Simulation summary

* FeTl₂BiO₆ (P1), magnetic configuration: parallel: HSE06 largest single-site spin moment (m_max) 4.007 μB
* VTe₂ (R3m): LDA Fermi velocity averaged over the Fermi surface 2.129 10⁵ m/s
* Lu2SeO5 (Aem2): PBEsol calculated lowest direct bandgap 3.003 eV
* Gd2CrO6 (I-42m): PBEsol effective mass of electrons 1.38 m₀
* Zn₂PbO₃ (Immm), at 5 gigapascals: AM05 directionally averaged hole effective mass (harmonic mean) 0.731 m₀
* Pb₂MnPtO₆ (R3̄): PET-OMat-S (machine-learned potential) G_H 27.53 GPa, isotropic Young's modulus in the Voigt–Reuss–Hill (VRH) scheme 74.60 GPa, polycrystalline Poisson's ratio ν (Hill average) 0.355, polycrystalline longitudinal elastic wave velocity v_l 3.572 km s⁻¹, aggregate shear-wave velocity V_S 1.694 km s⁻¹, Debye temperature Θ_D from the average sound velocity 240.3 K
* Pb2CuInO3S (P4/nmm): HSE06 calculated lowest direct bandgap 1.385 eV, median optical transition energy E_med 5.803 eV
* Hf₅S₂Se₆Te₂ (P3m1), +1.2% biaxial strain parallel to (0001): rev-vdW-DF2 density of electronic states g(E) within roughly 0.4 eV on either side of the Fermi level 0.224 states/eV per atom, energy difference ΔE with respect to the unstrained lattice 2.507 meV per atom, average of the two in-plane principal stresses (tension taken as positive) 1.437 GPa
* Al₆CrTi (P4/mmm): TASK density of electronic states g(E) within roughly 0.2 eV on either side of the Fermi level 0.319 states/eV per atom, spin polarization near the Fermi level -30.35 %, largest single-site spin moment (m_max) 3.153 μB
* SrAgSn (P-62m): HSE06 mean atomic volume 27 Å³/atom
* MoMn₄Ti (F4̄3m): HSE06 min. optical phonon freq. at Γ (imag. as negative) 118.5 cm-1
* Sn₂SeTe, 2D sheet, biaxially strained in plane by +1.2%: r²SCAN-L calculated lowest direct bandgap 0.909 eV
* TiRb₂F₅ (P4/mmm): r2SCAN mean atomic volume 19 Å³/atom
* Zn2Hg3SSe4 (R3m): BEEF-vdW formation energy per atom -0.3 eV/atom
* Ag₄Au₃Sr₂ (Fmmm): PBEsol min. optical phonon freq. at Γ (imag. as negative) 12.53 cm-1
* PtTiVSe₆ (P3m1), constrained to the VSnPtSe₆ lattice: LDA density of electronic states g(E) within roughly 0.2 eV on either side of the Fermi level 0.503 states/eV per atom, spin polarization near the Fermi level 52.26 %, largest single-site spin moment (m_max) 1.293 μB
* Ni3Ti-type Pt₃Ti, +1% biaxial strain parallel to (101̄0): PET-OMAD-S (machine-learned potential) mean atomic volume 15 Å³/atom; vs measured: unstrained Pt3Ti (P-3m1): volume 14.61 Å³/atom (diffraction)
* La4Rh2Cu3Au (Cm): PBEsol density of electronic states g(E) within roughly 0.2 eV on either side of the Fermi level 0.630 states/eV per atom
* AuYO₂ (P6₃/mmc), uniaxial strain ε = -1.5% along [112̄0]: AM05 effective mass of electrons 0.47 m₀
* Sc₆Lu₂SbAs₇ (Imm2): SevenNet-l3i5 (machine-learned potential) compression modulus 77 GPa
* MnFe (Cmmm): PET-OMat-S (machine-learned potential) G_H 89.34 GPa, isotropic Young's modulus in the Voigt–Reuss–Hill (VRH) scheme 226.1 GPa, polycrystalline Poisson's ratio ν (Hill average) 0.266, polycrystalline longitudinal elastic wave velocity v_l 5.830 km s⁻¹, aggregate shear-wave velocity V_S 3.294 km s⁻¹, Debye temperature Θ_D from the average sound velocity 487.9 K
* delafossite CuYO₂ (R3̄m): HSE06 mean atomic volume 15 Å³/atom
* NbHfSr₂O₆ (P4/mmm): LDA density of electronic states g(E) within roughly 0.2 eV on either side of the Fermi level 0.233 states/eV per atom
* Pd₆TiY₂ (P6/mmm): r2SCAN (remark: doubtful: it includes the strain energy of another functional's geometry) formation energy per atom -0.5 eV/atom